Task: estimate the DFT (r2SCAN) result for InAu3Ba2Ge4 (P-4m2) (remark: metallic, and in good metals electrons carry most of the heat).
Answer: bulk over shear modulus 2.49, longitudinal sound speed 3.45 km/s, transverse sound speed 1.77 km/s, mean sound speed 1.98 km/s, Debye temperature 206 K and minimum lattice thermal conductivity 0.48 W/(m K)

Task: estimate the DFT (r2SCAN) result for ZnAg5Sr6 (Cmmm) (remark: metallic, and in good metals electrons carry most of the heat).
Answer: bulk over shear modulus 2.04, longitudinal sound speed 3.11 km/s, transverse sound speed 1.69 km/s, mean sound speed 1.89 km/s, Debye temperature 182 K and minimum lattice thermal conductivity 0.38 W/(m K)

Task: estimate the DFT (r2SCAN) result for Mn4GeSe8 (R-3m) (remark: metallic, and in good metals electrons carry most of the heat).
Answer: bulk over shear modulus 1.42, longitudinal sound speed 3.77 km/s, transverse sound speed 2.27 km/s, mean sound speed 2.52 km/s, Debye temperature 265 K and minimum lattice thermal conductivity 0.58 W/(m K)

Q: What does DFT (r2SCAN) give for CaLaO4B (Pnma)?
A: The bulk over shear modulus is 2.60, the longitudinal sound speed is 6.05 km/s, the transverse sound speed is 3.05 km/s, the mean sound speed is 3.42 km/s, the Debye temperature is 419 K and the minimum lattice thermal conductivity is 1.1 W/(m K).

Task: estimate the DFT (r2SCAN) result for Nd4Mg3Co2 (P2/m) (remark: metallic, and in good metals electrons carry most of the heat).
Answer: bulk over shear modulus 2.06, longitudinal sound speed 3.51 km/s, transverse sound speed 1.90 km/s, mean sound speed 2.12 km/s, Debye temperature 213 K and minimum lattice thermal conductivity 0.46 W/(m K)

Q: What does DFT (r2SCAN) give for CrNiAl12 (Amm2) (remark: metallic, and in good metals electrons carry most of the heat)?
A: The bulk over shear modulus is 1.91, the longitudinal sound speed is 7.20 km/s, the transverse sound speed is 3.99 km/s, the mean sound speed is 4.45 km/s, the Debye temperature is 536 K and the minimum lattice thermal conductivity is 1.4 W/(m K).

Task: estimate the DFT (r2SCAN) result for Ga3Zn9W2 (P-3m1) (remark: metallic, and in good metals electrons carry most of the heat).
Answer: bulk over shear modulus 1.97, longitudinal sound speed 4.81 km/s, transverse sound speed 2.65 km/s, mean sound speed 2.95 km/s, Debye temperature 350 K and minimum lattice thermal conductivity 0.89 W/(m K)

Q: What does DFT (r2SCAN) give for RuNi4Hf (F-43m) (remark: metallic, and in good metals electrons carry most of the heat)?
A: The bulk over shear modulus is 2.03, the longitudinal sound speed is 5.55 km/s, the transverse sound speed is 3.03 km/s, the mean sound speed is 3.38 km/s, the Debye temperature is 433 K and the minimum lattice thermal conductivity is 1.2 W/(m K).

Task: estimate the r2SCAN+rVV10 result for SrBa4Te5 (I4/mmm).
Answer: bulk over shear modulus 1.72, longitudinal sound speed 3.41 km/s, transverse sound speed 1.96 km/s, mean sound speed 2.17 km/s, Debye temperature 186 K and minimum lattice thermal conductivity 0.34 W/(m K)

Experiment gives Al14Ca12O33 (I-43d) a Debye temperature of 604 K (calorimetric, electride C12A7:e-, most free O2- ions replaced by electrons, heat capacity).
Q: What does DFT (r2SCAN) give for Al14Ca12O33 (I-4)?
A: The bulk over shear modulus is 1.96, the longitudinal sound speed is 8.12 km/s, the transverse sound speed is 4.48 km/s, the mean sound speed is 4.99 km/s, the Debye temperature is 608 K and the minimum lattice thermal conductivity is 1.6 W/(m K).

Q: What does DFT (r2SCAN) give for Sn2Al3PtSc3 (P-62m) (remark: metallic, and in good metals electrons carry most of the heat)?
A: The bulk over shear modulus is 1.71, the longitudinal sound speed is 5.28 km/s, the transverse sound speed is 3.03 km/s, the mean sound speed is 3.36 km/s, the Debye temperature is 372 K and the minimum lattice thermal conductivity is 0.87 W/(m K).

Q: What does DFT (r2SCAN) give for TlGa(SeO4)2 (C2/m)?
A: The bulk over shear modulus is 1.76, the longitudinal sound speed is 3.65 km/s, the transverse sound speed is 2.08 km/s, the mean sound speed is 2.31 km/s, the Debye temperature is 277 K and the minimum lattice thermal conductivity is 0.71 W/(m K).

Q: What does DFT (r2SCAN) give for ScIr2Ga2 (P4/mbm) (remark: metallic, and in good metals electrons carry most of the heat)?
A: The bulk over shear modulus is 4.54, the longitudinal sound speed is 4.48 km/s, the transverse sound speed is 1.85 km/s, the mean sound speed is 2.09 km/s, the Debye temperature is 251 K and the minimum lattice thermal conductivity is 0.74 W/(m K).

Measurements on PbSe (Fm-3m) find a longitudinal speed of sound of 3200 m/s (300 K, ultrasonic pulse-echo), a transverse speed of sound of 1750 m/s (300 K, ultrasonic pulse-echo), a mean speed of sound of 1.805 km/s (polycrystal, 295 K, ultrasonic pulse-echo) and a Debye temperature of 138 K (200 K, calorimetric).
Task: estimate the r2SCAN+rVV10 result for rock-salt PbSe (Fm-3m).
Answer: bulk over shear modulus 1.79, longitudinal sound speed 3.41 km/s, transverse sound speed 1.93 km/s, mean sound speed 2.15 km/s, Debye temperature 208 K and minimum lattice thermal conductivity 0.43 W/(m K)

Task: estimate the r2SCAN+U result for MnBa3Sb2O6 (P-3m1) (remark: metallic, and in good metals electrons carry most of the heat).
Answer: bulk over shear modulus 1.63, longitudinal sound speed 4.69 km/s, transverse sound speed 2.72 km/s, mean sound speed 3.02 km/s, Debye temperature 346 K and minimum lattice thermal conductivity 0.83 W/(m K)

Q: What does r2SCAN+U give for FeMg6O8 (Fm-3m)?
A: The bulk over shear modulus is 1.37, the longitudinal sound speed is 8.97 km/s, the transverse sound speed is 5.46 km/s, the mean sound speed is 6.03 km/s, the Debye temperature is 841 K and the minimum lattice thermal conductivity is 2.4 W/(m K).

Task: estimate the DFT (r2SCAN) result for Sn2AlIn (P4/mmm) (remark: metallic, and in good metals electrons carry most of the heat).
Answer: bulk over shear modulus 6.93, longitudinal sound speed 2.95 km/s, transverse sound speed 1.02 km/s, mean sound speed 1.17 km/s, Debye temperature 119 K and minimum lattice thermal conductivity 0.33 W/(m K)

Task: estimate the DFT (r2SCAN) result for Ti4GeAs7 (Pm) (remark: metallic, and in good metals electrons carry most of the heat).
Answer: bulk over shear modulus 1.45, longitudinal sound speed 5.90 km/s, transverse sound speed 3.54 km/s, mean sound speed 3.91 km/s, Debye temperature 455 K and minimum lattice thermal conductivity 1.1 W/(m K)

Task: estimate the DFT (r2SCAN) result for Au2Pt2Ca7 (Imm2) (remark: metallic, and in good metals electrons carry most of the heat).
Answer: bulk over shear modulus 2.66, longitudinal sound speed 3.36 km/s, transverse sound speed 1.68 km/s, mean sound speed 1.89 km/s, Debye temperature 187 K and minimum lattice thermal conductivity 0.41 W/(m K)

Task: estimate the r2SCAN+rVV10 result for C2H2BrN3Zn (P21/c).
Answer: bulk over shear modulus 2.57, longitudinal sound speed 2.91 km/s, transverse sound speed 1.47 km/s, mean sound speed 1.65 km/s, Debye temperature 201 K and minimum lattice thermal conductivity 0.54 W/(m K)

Q: What does r2SCAN+rVV10 give for BaAg2SiSe3S (P1)?
A: The bulk over shear modulus is 2.49, the longitudinal sound speed is 3.54 km/s, the transverse sound speed is 1.81 km/s, the mean sound speed is 2.03 km/s, the Debye temperature is 207 K and the minimum lattice thermal conductivity is 0.47 W/(m K).

Task: estimate the r2SCAN+rVV10 result for C12H6MnN2O4 (C2/c).
Answer: bulk over shear modulus 2.20, longitudinal sound speed 4.49 km/s, transverse sound speed 2.39 km/s, mean sound speed 2.67 km/s, Debye temperature 351 K and minimum lattice thermal conductivity 1.0 W/(m K)

Task: estimate the DFT (r2SCAN) result for KHf2As3O12 (R-3c).
Answer: bulk over shear modulus 2.58, longitudinal sound speed 5.89 km/s, transverse sound speed 2.98 km/s, mean sound speed 3.34 km/s, Debye temperature 393 K and minimum lattice thermal conductivity 1.0 W/(m K)

Task: estimate the r2SCAN+rVV10 result for TiTe (P4/nmm) (remark: metallic, and in good metals electrons carry most of the heat).
Answer: bulk over shear modulus 1.37, longitudinal sound speed 3.90 km/s, transverse sound speed 2.37 km/s, mean sound speed 2.62 km/s, Debye temperature 276 K and minimum lattice thermal conductivity 0.60 W/(m K)

Q: What does DFT (r2SCAN) give for SmGa (Cmcm) (remark: metallic, and in good metals electrons carry most of the heat)?
A: The bulk over shear modulus is 1.69, the longitudinal sound speed is 4.02 km/s, the transverse sound speed is 2.31 km/s, the mean sound speed is 2.57 km/s, the Debye temperature is 261 K and the minimum lattice thermal conductivity is 0.56 W/(m K).

As measured, Al3U (Pm-3m) has a Debye temperature of 378 K (calorimetric, compacted powder, from low-temperature T^3 term, adiabatic calorimetry).
Q: What does DFT (r2SCAN) give for Al3U (Pm-3m) (remark: metallic, and in good metals electrons carry most of the heat)?
A: The bulk over shear modulus is 1.28, the longitudinal sound speed is 5.17 km/s, the transverse sound speed is 3.20 km/s, the mean sound speed is 3.53 km/s, the Debye temperature is 389 K and the minimum lattice thermal conductivity is 0.88 W/(m K).

Q: What does DFT (r2SCAN) give for half-Heusler BiPtDy (remark: metallic, and in good metals electrons carry most of the heat)?
A: The bulk over shear modulus is 2.12, the longitudinal sound speed is 3.59 km/s, the transverse sound speed is 1.93 km/s, the mean sound speed is 2.16 km/s, the Debye temperature is 220 K and the minimum lattice thermal conductivity is 0.49 W/(m K).

Task: estimate the DFT (r2SCAN) result for La6TiGe2S14 (P3).
Answer: bulk over shear modulus 1.93, longitudinal sound speed 4.90 km/s, transverse sound speed 2.71 km/s, mean sound speed 3.02 km/s, Debye temperature 313 K and minimum lattice thermal conductivity 0.70 W/(m K)

Q: What does DFT (r2SCAN) give for La2PN (P2/c)?
A: The bulk over shear modulus is 1.53, the longitudinal sound speed is 4.35 km/s, the transverse sound speed is 2.57 km/s, the mean sound speed is 2.85 km/s, the Debye temperature is 292 K and the minimum lattice thermal conductivity is 0.62 W/(m K).

Q: What does DFT (r2SCAN) give for TaPd3Pt4 (I4/mmm) (remark: metallic, and in good metals electrons carry most of the heat)?
A: The bulk over shear modulus is 2.67, the longitudinal sound speed is 4.50 km/s, the transverse sound speed is 2.25 km/s, the mean sound speed is 2.52 km/s, the Debye temperature is 302 K and the minimum lattice thermal conductivity is 0.81 W/(m K).

Q: What does r2SCAN+rVV10 give for La2AsS (P4/mmm) (remark: metallic, and in good metals electrons carry most of the heat)?
A: The bulk over shear modulus is 1.73, the longitudinal sound speed is 4.90 km/s, the transverse sound speed is 2.80 km/s, the mean sound speed is 3.11 km/s, the Debye temperature is 307 K and the minimum lattice thermal conductivity is 0.64 W/(m K).

Q: What does r2SCAN+U give for RhCoCa3O6 (P-1)?
A: The bulk over shear modulus is 2.25, the longitudinal sound speed is 6.48 km/s, the transverse sound speed is 3.42 km/s, the mean sound speed is 3.83 km/s, the Debye temperature is 500 K and the minimum lattice thermal conductivity is 1.4 W/(m K).